Calculated properties

Q: What does TASK give for CdSiP2 (I-42d) (+0.75% biaxial strain in the (001) plane)?
A: The hole eff. mass (directional harmonic avg.) is 0.318 m_0.
In experiments on unstrained CdSiP2 (chalcopyrite, I-42d), the hole mass is 0.7 m_e.

Task: estimate the HSE06 result for VSc$_{3}$C$_{2}$P$_{2}$ (P$\bar{3}$m1).
Answer: cell volume per atom 14.1 A^3/atom

Q: What does WC give for TiIn2AlO6 (R3)?
A: The magnetization M is 0.08 μB/atom.

Task: estimate the r2SCAN result for InPt$_{6}$Cr (P4/mmm).
Answer: N(E) within ~0.2 eV of E$_{F}$ 1.078 states/eV per atom, spin polarisation of the electronic states near the Fermi level 42.35 % and largest atomic spin magnetic moment 3.171 μ_B

Q: What does r2SCAN+D3(BJ) give for N (P$\bar{1}$) (P = 3 GPa)?
A: The hole eff. mass (directional harmonic avg.) is 4.028 m_0.

Task: estimate the MACE-MPA-0 (machine-learned potential) result for Sc4HfNi5 (P4/mmm).
Answer: bulk modulus 109 GPa

Task: estimate the PBEsol result for tetragonal beta-Bi$_{2}$O$_{3}$ (+1% strain along [110], no Poisson relaxation).
Answer: strain energy 0.125 meV/atom and tension-positive uniaxial stress 0.586 GPa

Task: estimate the LAK result for PbCd3S4 (Pm) (+1.5% biaxial strain in the (001) plane).
Answer: conduction-band effective mass 0.31 m_0

Task: estimate the PBEsol result for ilmenite-type MgGeO$_{3}$ (uniaxial [0001] strain of +0.5%).
Answer: cell volume per atom 9.8 A^3/atom
Measurements on unstrained MgGeO3 (R-3) find a volume of 9.67 Å³/atom (diffraction).

Task: estimate the LDA result for wurtzite AlP ((0001) plane strained biaxially by -2.25%) (remark: without LO-TO splitting).
Answer: maximum zone-center phonon frequency (no LO-TO splitting) 456 1/cm

Task: estimate the AM05 result for Pb$_{4}$MgSSe$_{4}$ (I4/m) (P = 1.5 GPa).
Answer: hole eff. mass (directional harmonic avg.) 0.194 m_0

Task: estimate the r2SCAN result for Na$_{5}$H$_{4}$F (R$\bar{3}$m) ((0001) plane strained biaxially by +1%).
Answer: hole eff. mass (directional harmonic avg.) 2.375 m_0, strain energy 0.618 meV/atom and average of the two in-plane principal stresses (tension taken as positive) 0.705 GPa

Task: estimate the HSE12 result for trigonal LaSnSbO6 (P-31m, no. 162).
Answer: computed VBM–CBM gap 4.17 eV

Q: What does HSE06 give for NaGdRuH6 (F-43m)?
A: The computed VBM–CBM gap is 3.88 eV.

Task: estimate the r2SCAN result for FeLiO$_{2}$ (I4$_{1}$/amd) (AFM ↑↓↑↓) (remark: doubtful).
Answer: largest atomic spin magnetic moment 4.117 μ_B and energy relative to the FM-initialized state 13.62 meV per Fe atom
In experiments on FeLiO2 (tetragonal, I41/amd), the ordered moment is 4.5 μB (for Fe, 77 K).

Task: estimate the SevenNet-l3i5 (machine-learned potential) result for NiIr$_{8}$ (I4/mmm) ((110) plane strained biaxially by +1%).
Answer: strain energy 2.654 meV/atom and average of the two in-plane principal stresses (tension taken as positive) 2.909 GPa

Task: estimate the PBEsol result for Ta$_{2}$HfN (P4/nmm).
Answer: lowest zone-center optical phonon frequency (negative if imaginary) 71.67 1/cm

Task: estimate the CAM-B3LYP result for CdPbSe$_{2}$ (P3m1) (P = 8 GPa).
Answer: computed VBM–CBM gap 3.05 eV

Task: estimate the SevenNet-0 (machine-learned potential) result for CdAl$_{5}$Sr$_{4}$ (Amm2) (remark: doubtful: it relaxed to a cell whose proportions differ from the given one's by over 8%).
Answer: cell volume per atom 31.2 A^3/atom

Task: estimate the B3LYP result for Ga$_{2}$CaSe$_{2}$Te$_{2}$ (Cccm) ((001) plane strained biaxially by +2.4%).
Answer: computed VBM–CBM gap 2.12 eV

Task: estimate the PBEsol result for Ba2SnO2S2 (P21/m).
Answer: computed minimum direct band gap 2.160 eV

Task: estimate the LDA result for PbIrNb (F$\bar{4}$3m) (remark: without LO-TO splitting).
Answer: maximum zone-center phonon frequency (no LO-TO splitting) 186 1/cm

Q: What does PBEsol give for Al$_{3}$Zn$_{3}$Ag$_{2}$ (R32) (remark: without LO-TO splitting)?
A: The maximum zone-center phonon frequency (no LO-TO splitting) is 368 1/cm.

Q: What does DD-RSH-CAM give for BiCs$_{4}$AsO$_{5}$ (Cm) (in the Cs$_{4}$BiSbO$_{5}$ lattice)?
A: The optical absorption threshold at 10 per micron is 4.979 eV, the reflectance (589 nm) is 7.245 %, the refractive index at 589 nm is 1.737, the extinction coefficient at 589 nm is 0.000, the refractive index at 193 nm is 2.136 and the extinction coefficient at 193 nm is 0.427.